Computed values

compound, symmetry, case, expt., method, remark, highest optical phonon frequency at Γ [1/cm]
FrCsAgAlCl6, F-43m, -, -, PBEsol+SOC, without LO-TO splitting, 310
SbNO, Cc, -, -, hybrid DFT (HSE06), without LO-TO splitting, 928
ZnMoO4, P2/c, [001] axis strained uniaxially by -1.5%, "unstrained ZnMoO4 (P2/c): highest zone-centre phonon = 878 cm⁻¹ (powder, FT-Raman)", DFT (PBEsol), without LO-TO splitting, 860
Rb2CdZnBi2, P-6m2, -, -, BEEF-vdW, without LO-TO splitting, 138
TiNiIrAl, F-43m, at p = 8 GPa, -, DFT (r2SCAN), without LO-TO splitting, 341
NaCd2AlS4, I-42m, -, -, DFT (r2SCAN), without LO-TO splitting, 442
TiPt4Al, Cmmm, "biaxial ε_∥ = +1%, (001) plane", -, PET-MAD-S 1.6 (machine-learned potential), without LO-TO splitting, 361
RhPt, P4/nmm, -, -, DFT (PBEsol), without LO-TO splitting, 240
Na2Fe2OTe2, I4/mmm, -, -, DFT (r2SCAN), without LO-TO splitting, 305
Cu3Au-type Ni3Sn, -, "biaxial ε_∥ = +3%, (001) plane", -, HSE12, without LO-TO splitting, 251
VS2, R-3m, "(0001) biaxial strain, ε_∥ = +1.6%, ε_⊥ = 0", "unstrained VS2 (P-3m1): highest zone-centre phonon = 390 cm⁻¹ (powder, 5 K, far-infrared absorption in a CsI pellet)", rVV10, without LO-TO splitting, 390
Cs2ZrCl6, P-3m1, [1-100] axis strained uniaxially by +1.5%, -, HSE12+SOC, without LO-TO splitting, 323
Pb4GeSn3, Cmm2, +1.2% uniaxial strain along [001], -, DFT (r2SCAN), without LO-TO splitting, 188
Cu2ZnPbS4, I-42m, -, -, DFT (PBEsol), without LO-TO splitting, 316
K2H6GeO6, R-3, -, -, DFT (PBEsol), without LO-TO splitting, 3282
Mg4IrCu, I422, at p = 5 GPa, -, PET-OMAD-S (machine-learned potential), without LO-TO splitting, 326
Mg2Al2S2Se3, P-3m1, -3% uniaxial strain along [1-100], -, rVV10, without LO-TO splitting, 549
ZrMnAu4, C2/m, -, -, DFT (r2SCAN), without LO-TO splitting, 198
CrNi5, Cmmm, -, -, DFT (r2SCAN), without LO-TO splitting, 293
KRbTl2O2, Cm, -, -, DFT (r2SCAN), without LO-TO splitting, 371
MnAu5, P-62m, -, -, MACE-MPA-0 (machine-learned potential), without LO-TO splitting, 143
SiGe7, P-4m2, -3% axial strain along [110] at fixed cross-section, -, PET-OMAD-S (machine-learned potential), without LO-TO splitting, 394
MgLaSn, I4/mmm, -, -, DFT (r2SCAN), without LO-TO splitting, 223
MgTa2O6, P42/mnm, +0.8% uniaxial strain along [110], -, MACE-MPA-0+D3(BJ) (machine-learned potential), without LO-TO splitting, 876
Au3InSnBi, R3, -, -, hybrid DFT (HSE06), without LO-TO splitting, 150
CsIF6, R-3, "(10-10) biaxial strain, ε_∥ = +2%, ε_⊥ = 0", -, DFT (r2SCAN), without LO-TO splitting, 563
Sn7Se5Te2, R-3m, sheared by +6.75% between the [11-20] and [0001] axes, -, SevenNet-0 (machine-learned potential), without LO-TO splitting, 160
MgAg5, F-43m, -, -, DFT (PBEsol), without LO-TO splitting, 280
Sn5S4Te, C2/m, -, -, DFT (PBEsol), without LO-TO splitting, 204
Mg5SSe4, R3m, -, -, hybrid DFT (HSE06), without LO-TO splitting, 376
ScAuF6, R-3, -, -, DFT (r2SCAN), without LO-TO splitting, 568
In3BP4, R3m, -, -, DFT (r2SCAN), without LO-TO splitting, 716